Compound & Symmetry & Case & Functional & Remark & Result & lab value \\
\hline
NbFe2 & Fd-3m, no. 227 & Mo atom occupying a Fe lattice site, 1 in 16 & HSE & - & electronic density of states near the Fermi level (within about 0.4 eV) 0.600 states/eV per atom; spin polarization near E_F 40.53 %; net μ_spin per cell 37.12 μ_B; largest local spin magnetic moment μ_spin 2.903 μ_B & - \\
Zr4AuIn3 & P4/mmm, no. 123 & - & LDA & - & electronic density of states near the Fermi level (within about 0.4 eV) 0.703 states/eV per atom & - \\
HgSbP & P3m1 & - & r²SCAN & - & lattice constant a 3.863 Å; cell length c 5.842 Å & - \\
OsO2Cl2 & - & neutral antisite Os on the Cl sublattice in a sheet, 20-atom cell & GGA-PBEsol & doubtful & WF 6.32 eV & - \\
sodium uranate(V) (NaUO3) & Pnma, no. 62 & - & PBEsol+U & doubtful & calculated maximum gap around the Fermi energy 3.121 eV & - \\
Hf4CuZn3 & P4/mmm & (110) surface, 9.1 Å film & r²SCAN+D3(BJ) & - & WF 4.27 eV & - \\
Zr3VCo2 & Fmm2, no. 42 & - & r²SCAN & - & volume per atom 16.7 A^3/atom & - \\
orthorhombic copper germanate & - & - & optB88-vdW & not the ground state & largest local spin magnetic moment μ_spin 0.001 μ_B & - \\
ordered In0.75Ga0.25P & R3m, no. 160 & - & GW (G0W0@r²SCAN) & - & calculated maximum gap around the Fermi energy 1.349 eV; calculated energy gap between occupied and unoccupied states 1.349 eV & In0.75Ga0.25P (P63mc): band gap 1.6 eV (nanostructure, 10 K, photoluminescence assigned to band-to-band emission) \\
InAl2P2As & P63mc, no. 186 & - & GGA-PBEsol & - & directional harmonic mean hole mass ⟨1/m_h*⟩⁻¹ 0.243 m_0; Hill shear modulus 36.52 GPa; Hill Young's modulus E_H 94.13 GPa; C11 126.7 GPa; C12 52.20 GPa & - \\
zinc sulfide (ZnS) & P3m1, no. 156 & - & HSE12 & - & calculated maximum gap around the Fermi energy 3.707 eV; calculated energy gap between occupied and unoccupied states 3.707 eV & ZnS (phase not stated): band gap 3.66 eV (300 K, direct) \\
hexagonal Sb2Te & P-3m1 & - & OFR2 & - & electronic density of states near the Fermi level (within about 0.4 eV) 0.164 states/eV per atom & - \\
potassium hexafluoropalladate(IV) (K2PdF6) & P-3m1, no. 164 & neutral vacancy on the F sublattice, 27-atom cell & HISS & - & calculated maximum gap around the Fermi energy 4.353 eV; calculated energy gap between occupied and unoccupied states 4.353 eV; net μ_spin per cell 1 μ_B; largest local spin magnetic moment μ_spin 0.620 μ_B & - \\
MgNi2O4 & I41/amd, no. 141 & Ca atom occupying a Mg lattice site, 1 in 4 & GGA-PBEsol & - & electronic density of states near the Fermi level (within about 0.4 eV) 0.469 states/eV per atom; spin polarization near E_F 85.19 %; net μ_spin per cell 8 μ_B; largest local spin magnetic moment μ_spin 0.862 μ_B & - \\
TiMnCoGe (110) surface & F-43m, no. 216 & 6.1 Å film & SevenNet-0 (machine-learned potential) & - & specific surface energy 1.45 J/m² & - \\
HfSn4S3Se7 & P3m1, no. 156 & Al atom occupying a Sn lattice site (site 3 of 4), 1 in 12 & HSE & - & calculated maximum gap around the Fermi energy 1.072 eV; calculated energy gap between occupied and unoccupied states 0.000 eV & - \\